[r2SCAN+rVV10] MgBe2Te3 (Cc, #9), at T = 300 K: κ_lat (a axis) = 16 W/m·K, κ_lat (b axis) = 15 W/m·K, κ_lat (c axis) = 16 W/m·K
[r2SCAN] Mg2HgCdS4 (I-42m), at 300 K: phonon thermal conductivity (κph) = 3.9 W/m·K, isotopically pure κph = 4.0 W/m·K, κph with boundary scattering for 100 nm grains = 2.5 W/m·K, thermal diffusivity due to phonons = 2.5 mm²/s, constant-volume volumetric heat capacity ρc_v = 1.56 MJ/(m³ K), heat-capacity-weighted anharmonic linewidth (% of frequency) = 2.3
[r2SCAN] CaP2S6 (C2/c, #15), at T = 600 K: phonon thermal conductivity (κph) = 0.73 W/m·K, isotopically pure κph = 0.73 W/m·K, κph with boundary scattering for 100 nm grains = 0.70 W/m·K, thermal diffusivity due to phonons = 0.44 mm²/s, constant-volume volumetric heat capacity ρc_v = 1.66 MJ/(m³ K), heat-capacity-weighted anharmonic linewidth (% of frequency) = 8.0
[r2SCAN] half-Heusler ErNiSb (F-43m, #216), at T = 600 K: phonon thermal conductivity (κph) = 4.9 W/m·K, isotopically pure κph = 5.0 W/m·K, κph with boundary scattering for 100 nm grains = 3.8 W/m·K, thermal diffusivity due to phonons = 2.4 mm²/s, constant-volume volumetric heat capacity ρc_v = 2.00 MJ/(m³ K), heat-capacity-weighted anharmonic linewidth (% of frequency) = 2.2
[r2SCAN] Mg2Si5N8 (Cc), at 300 K: κ_lat (a axis) = 9.9 W/m·K, κ_lat (b axis) = 6.7 W/m·K, κ_lat (c axis) = 12 W/m·K
[r2SCAN] Sm2ThS5 (Pnma), at 600 K: phonon thermal conductivity (κph) = 1.1 W/m·K, isotopically pure κph = 1.1 W/m·K, κph with boundary scattering for 100 nm grains = 0.93 W/m·K, thermal diffusivity due to phonons = 0.63 mm²/s, constant-volume volumetric heat capacity ρc_v = 1.76 MJ/(m³ K), heat-capacity-weighted anharmonic linewidth (% of frequency) = 6.1
[r2SCAN] defect-spinel aluminium sulfide, at T = 300 K: phonon thermal conductivity (κph) = 6.1 W/m·K, isotopically pure κph = 6.1 W/m·K, κph with boundary scattering for 100 nm grains = 3.6 W/m·K, thermal diffusivity due to phonons = 3.2 mm²/s, constant-volume volumetric heat capacity ρc_v = 1.90 MJ/(m³ K), heat-capacity-weighted anharmonic linewidth (% of frequency) = 1.5
[r2SCAN] EuBi2O4I (P4/mmm, #123), at T = 600 K: κ_lat (a axis) = 4.1 W/m·K, κ_lat (b axis) = 4.1 W/m·K, κ_lat (c axis) = 0.75 W/m·K
[r2SCAN] SrRuTeO6 (P312, #149), at T = 300 K: phonon thermal conductivity (κph) = 4.9 W/m·K, isotopically pure κph = 4.9 W/m·K, κph with boundary scattering for 100 nm grains = 3.5 W/m·K, thermal diffusivity due to phonons = 2.2 mm²/s, constant-volume volumetric heat capacity ρc_v = 2.22 MJ/(m³ K), heat-capacity-weighted anharmonic linewidth (% of frequency) = 2.5
[r2SCAN+U] CoGaAlO4 (P41, #76), at T = 300 K: κ_lat (a axis) = 27 W/m·K, κ_lat (b axis) = 27 W/m·K, κ_lat (c axis) = 29 W/m·K
[r2SCAN] Sr3CoON2 (P4/mmm, #123), at T = 600 K: phonon thermal conductivity (κph) = 2.7 W/m·K, isotopically pure κph = 2.7 W/m·K, κph with boundary scattering for 100 nm grains = 2.2 W/m·K, thermal diffusivity due to phonons = 1.2 mm²/s, constant-volume volumetric heat capacity ρc_v = 2.19 MJ/(m³ K), heat-capacity-weighted anharmonic linewidth (% of frequency) = 7.2
[r2SCAN] La3InO6 (Cmc21, #36), at T = 300 K: phonon thermal conductivity (κph) = 3.2 W/m·K, isotopically pure κph = 3.2 W/m·K, κph with boundary scattering for 100 nm grains = 2.2 W/m·K, thermal diffusivity due to phonons = 1.5 mm²/s, constant-volume volumetric heat capacity ρc_v = 2.13 MJ/(m³ K), heat-capacity-weighted anharmonic linewidth (% of frequency) = 2.7
[r2SCAN] CoAuS2 (R-3m, #166), at T = 300 K: phonon thermal conductivity (κph) = 34 W/m·K, isotopically pure κph = 34 W/m·K, κph with boundary scattering for 100 nm grains = 16 W/m·K, thermal diffusivity due to phonons = 16 mm²/s, constant-volume volumetric heat capacity ρc_v = 2.12 MJ/(m³ K), heat-capacity-weighted anharmonic linewidth (% of frequency) = 1.8
[r2SCAN] cesium trivanadate (P21/m, #11), at T = 600 K: κ_lat (a axis) = 1.4 W/m·K, κ_lat (b axis) = 1.4 W/m·K, κ_lat (c axis) = 0.61 W/m·K
[r2SCAN] LaMnSbO (P4/nmm, #129), at T = 600 K: κ_lat (a axis) = 3.6 W/m·K, κ_lat (b axis) = 3.6 W/m·K, κ_lat (c axis) = 1.7 W/m·K
[r2SCAN+rVV10] Ba12FeSi3S20 (Pm, #6), at T = 300 K: phonon thermal conductivity (κph) = 1.0 W/m·K, isotopically pure κph = 1.1 W/m·K, κph with boundary scattering for 100 nm grains = 0.78 W/m·K, thermal diffusivity due to phonons = 0.74 mm²/s, constant-volume volumetric heat capacity ρc_v = 1.41 MJ/(m³ K), heat-capacity-weighted anharmonic linewidth (% of frequency) = 3.0
[r2SCAN] α-lithium orthoborate, at T = 600 K: κ_lat (a axis) = 3.9 W/m·K, κ_lat (b axis) = 3.2 W/m·K, κ_lat (c axis) = 4.2 W/m·K
[r2SCAN+U] Sr4CoNbO8 (Cmmm, #65), at T = 300 K: κ_lat (a axis) = 7.2 W/m·K, κ_lat (b axis) = 5.8 W/m·K, κ_lat (c axis) = 7.1 W/m·K
[r2SCAN+rVV10] EuMg2Bi2 (P-3m1, #164), at T = 300 K: κ_lat (a axis) = 5.9 W/m·K, κ_lat (b axis) = 5.9 W/m·K, κ_lat (c axis) = 6.8 W/m·K; vs observed: thermal conductivity = 3.9 W/(m K) (polycrystal, 305 K, less the electrons' part)
[r2SCAN] triclinic gadolinium pyrosilicate, at T = 300 K: phonon thermal conductivity (κph) = 1.7 W/m·K, isotopically pure κph = 1.7 W/m·K, κph with boundary scattering for 100 nm grains = 1.5 W/m·K, thermal diffusivity due to phonons = 0.74 mm²/s, constant-volume volumetric heat capacity ρc_v = 2.32 MJ/(m³ K), heat-capacity-weighted anharmonic linewidth (% of frequency) = 2.2
[r2SCAN+U] TiVO4 (Pmn21), at 300 K: κ_lat (a axis) = 14 W/m·K, κ_lat (b axis) = 14 W/m·K, κ_lat (c axis) = 7.7 W/m·K
[r2SCAN] titanite-type CaSi2O5 (C2/c, #15), at T = 300 K: phonon thermal conductivity (κph) = 11 W/m·K, isotopically pure κph = 11 W/m·K, κph with boundary scattering for 100 nm grains = 7.5 W/m·K, thermal diffusivity due to phonons = 4.3 mm²/s, constant-volume volumetric heat capacity ρc_v = 2.62 MJ/(m³ K), heat-capacity-weighted anharmonic linewidth (% of frequency) = 1.3
[r2SCAN+rVV10] Hg3AsS4Cl (P63mc, #186), at T = 300 K: phonon thermal conductivity (κph) = 0.59 W/m·K, isotopically pure κph = 0.59 W/m·K, κph with boundary scattering for 100 nm grains = 0.49 W/m·K, thermal diffusivity due to phonons = 0.37 mm²/s, constant-volume volumetric heat capacity ρc_v = 1.60 MJ/(m³ K), heat-capacity-weighted anharmonic linewidth (% of frequency) = 6.9
[r2SCAN] Cu2MgO4 (I41/a, #88), at T = 300 K: κ_lat (a axis) = 6.2 W/m·K, κ_lat (b axis) = 6.2 W/m·K, κ_lat (c axis) = 5.8 W/m·K